First-principles data

Q: What does PBEsol+DMFT at 600 K with U = 3 eV, paramagnetic give for MgMn5O8 [I-4m2, tetragonal] (u: 3.0, double counting: following, bands: pbesol, kelvin: 600)?
A: The energy gap from paramagnetic DMFT is 1.44 eV, the largest long-time local moment (z component, paramagnetic DMFT) is 4.70 μ_B and the max. local √⟨m_z²⟩ (DMFT) is 4.73 μ_B.

Task: estimate the PBEsol+DMFT at 600 K with a fixed double counting, paramagnetic result for Mn3Si [I4/mmm, tetragonal].
Answer: energy gap from paramagnetic DMFT 0.0 eV, max. local √⟨m_z²⟩ (DMFT) 2.73 μ_B and largest long-time local moment (z component, paramagnetic DMFT) 2.15 μ_B
When Mn3Si (Fm-3m) is measured, the band gap is 0 eV (a metal, no gap).

Task: estimate the PBEsol+DMFT at 600 K with U = 10.4 eV and J = 0.3 eV, paramagnetic result for NiOsO4 [Cmmm, orthorhombic] (u: 10.4, j: 0.3, double counting: following, bands: pbesol, kelvin: 600).
Answer: energy gap from paramagnetic DMFT 0.0 eV, DMFT mass enhancement 1/Z 2.69, DMFT-calculated electronic heat capacity coefficient per f.u. 24.9 mJ/(mol K²), largest long-time local moment (z component, paramagnetic DMFT) 0.82 μ_B and max. local √⟨m_z²⟩ (DMFT) 1.39 μ_B

Task: estimate the PBEsol+DMFT at 600 K with a fixed double counting, paramagnetic result for Fe3Ni [Cmmm].
Answer: energy gap from paramagnetic DMFT 0.0 eV, max. local √⟨m_z²⟩ (DMFT) 2.47 μ_B and largest long-time local moment (z component, paramagnetic DMFT) 2.01 μ_B

Q: What does PBEsol+DMFT at 600 K with a fixed double counting, paramagnetic give for Ca3CoMnO6 [C2/c] (double counting: fixed, bands: pbesol, kelvin: 600)?
A: The energy gap from paramagnetic DMFT is 1.73 eV, the largest long-time local moment (z component, paramagnetic DMFT) is 2.86 μ_B and the max. local √⟨m_z²⟩ (DMFT) is 3.10 μ_B.
Measurements on Ca3CoMnO6 (R-3c) find a band gap of 1.73 eV (film, UV-visible absorption).

Q: What does PBEsol+DMFT at 600 K with a fixed double counting, paramagnetic give for TaNiTe2 [Pmna, orthorhombic]?
A: The energy gap from paramagnetic DMFT is 0.0 eV, the DMFT mass enhancement 1/Z is 1.10, the DMFT-calculated electronic heat capacity coefficient per f.u. is 4.7 mJ/(mol K²), the max. local √⟨m_z²⟩ (DMFT) is 0.98 μ_B and the largest long-time local moment (z component, paramagnetic DMFT) is 0.00 μ_B.

Q: What does r2SCAN+DMFT at 600 K with a fixed double counting, paramagnetic give for L12 FePt3 [Pm-3m, cubic]?
A: The energy gap from paramagnetic DMFT is 0.0 eV, the max. local √⟨m_z²⟩ (DMFT) is 3.02 μ_B and the largest long-time local moment (z component, paramagnetic DMFT) is 2.90 μ_B.

Q: What does r2SCAN+DMFT at 600 K with a fixed double counting, paramagnetic give for Ti5Sb [Cmmm]?
A: The energy gap from paramagnetic DMFT is 0.0 eV, the DMFT mass enhancement 1/Z is 1.31, the DMFT-calculated electronic heat capacity coefficient per f.u. is 23.4 mJ/(mol K²), the instantaneous on-site magnetic moment m_inst (DMFT) is 1.682 μ_B and the long-time local moment from DMFT is 0.46 μ_B.

Q: What does r2SCAN+DMFT at 600 K with a fixed double counting, paramagnetic give for CuAl2-type Ta2Ni [I4/mcm]?
A: The energy gap from paramagnetic DMFT is 0.0 eV, the DMFT mass enhancement 1/Z is 1.04, the DMFT-calculated electronic heat capacity coefficient per f.u. is 7.1 mJ/(mol K²), the max. local √⟨m_z²⟩ (DMFT) is 1.06 μ_B and the largest long-time local moment (z component, paramagnetic DMFT) is 0.04 μ_B.
When it is measured, the band gap is 0 eV (C16, a metal, no gap).

Q: What does r2SCAN+DMFT at 600 K with a fixed double counting, paramagnetic give for Zr2Fe3Ga [P6_3/mmc, hexagonal]?
A: The energy gap from paramagnetic DMFT is 0.0 eV and the long-time local moment from DMFT is 1.07 μ_B.

Q: What does r2SCAN+DMFT at 600 K with a fixed double counting, paramagnetic give for CaCo3Si2 [Imma]?
A: The energy gap from paramagnetic DMFT is 0.0 eV, the DMFT mass enhancement 1/Z is 1.33, the DMFT-calculated electronic heat capacity coefficient per f.u. is 10.3 mJ/(mol K²), the max. local √⟨m_z²⟩ (DMFT) is 1.30 μ_B and the largest long-time local moment (z component, paramagnetic DMFT) is 0.18 μ_B.

Q: What does PBEsol+DMFT at 600 K with a fixed double counting, paramagnetic give for TbCoSn2 [P2_1/m, monoclinic] (remark: 4f levels left out; 4f moments left out)?
A: The energy gap from paramagnetic DMFT is 0.0 eV, the DMFT mass enhancement 1/Z is 1.26, the DMFT-calculated electronic heat capacity coefficient per f.u. is 7.0 mJ/(mol K²), the max. local √⟨m_z²⟩ (DMFT) is 1.39 μ_B and the largest long-time local moment (z component, paramagnetic DMFT) is 0.19 μ_B.